{"formula": "Zn3TeSe2", "sg": "No. 9", "xc": "HSE06", "computed energy band gap [eV]": 2.27}
{"formula": "sodium germanate (Na2GeO3)", "sg": "No. 36", "xc": "HSE06", "computed energy band gap [eV]": 4.97}
{"formula": "AlFe6VTi2Si2", "sg": "No. 71", "xc": "HSE06", "computed energy band gap [eV]": 1.55}
{"formula": "CaAg3Ta11O30", "sg": "R3", "xc": "r2SCAN", "computed energy band gap [eV]": 2.54}
{"formula": "Li2Ga2GeS6", "sg": "Fdd2", "experiment": "band gap 3.51 eV (orthorhombic, 300 K)", "xc": "HSE06", "computed energy band gap [eV]": 3.77}
{"formula": "TiBe2Sr4BaN6", "sg": "No. 129", "xc": "PBEsol", "computed energy band gap [eV]": 0.36}
{"formula": "MgNi2Sn", "sg": "Fm-3m", "xc": "HSE06", "computed energy band gap [eV]": 0.00}
{"formula": "LaMn3IO24Se7", "sg": "No. 1", "xc": "HSE06", "computed energy band gap [eV]": 2.44}
{"formula": "ReScMgN4", "sg": "No. 74", "case": "start: r²SCAN", "xc": "GW (G0W0 from r²SCAN)", "computed energy band gap [eV]": 2.83}
{"formula": "defect chalcopyrite cadmium thioaluminate", "sg": "No. 82", "experiment": "band gap 3.82 eV (single crystal, 295 K, transmittance and reflectance)", "xc": "HSE06", "computed energy band gap [eV]": 3.95}
{"formula": "zinc-blende BePo", "sg": "F-43m", "xc": "HSE06", "computed energy band gap [eV]": 2.21}
{"formula": "Cu6PtO8", "sg": "P2/m", "xc": "HSE06", "computed energy band gap [eV]": 0.00}
{"formula": "NaMgAlH6", "sg": "P321", "xc": "HSE06", "computed energy band gap [eV]": 3.79}
{"formula": "Cd8Cu16Si7PoTe32", "sg": "No. 111", "xc": "HSEsol", "computed energy band gap [eV]": 1.03}
{"formula": "barium telluride (BaTe)", "sg": "No. 164", "xc": "r²SCAN+rVV10", "computed energy band gap [eV]": 1.76}
{"formula": "Zn20Si20AsN39", "sg": "No. 1", "xc": "DD-RSH-CAM with spin-orbit coupling", "computed energy band gap [eV]": 3.88}